Calculated properties

Q: What does r2SCAN+rVV10 give for AlBaLaO4 (No. 19)?
A: The formation energy is -3.5 eV per atom.

Task: estimate the r2SCAN result for CuMgO2 (C2/m).
Answer: density 5.10 g/cm³, energy above competing phases 50 meV/atom and cohesive energy 4.64 eV/atom

Task: estimate the r2SCAN result for the (11-20) face of Ba3NaO (No. 194).
Answer: surface energy 0.2 J/m²

Task: estimate the r2SCAN result for beta-zinc pyrovanadate (No. 12).
Answer: net magnetic moment 0.0 μB per atom

Q: What does r2SCAN give for As4Si2Sr3 (No. 15)?
A: The volume is 27 Å³ per atom.
Experimentally, As4Si2Sr3 (C2/c) has a volume of 26.78 Å³/atom (diffraction).

Task: estimate the Meep, on r2SCAN+rVV10 with the gap of HSE06 result for Cs2ZnSnTe4 (I-42m).
Answer: wire-grid extinction ratio at 365 nm 7.5 dB and wire-grid transmittance at 365 nm 82 %

Task: estimate the r2SCAN+rVV10 result for the (1 0 0) face of Cu2SeSiTe2 (No. 36).
Answer: ionization potential 4.7 eV

Task: estimate the r2SCAN+rVV10 result for Te4V (No. 124).
Answer: mean linear thermal expansion at 300 K in the full quasi-harmonic approximation by r2SCAN 13.8 10⁻⁶/K and share of the positive part of the expansion at 300 K that modes with a negative Grüneisen parameter cancel, by r2SCAN 1 %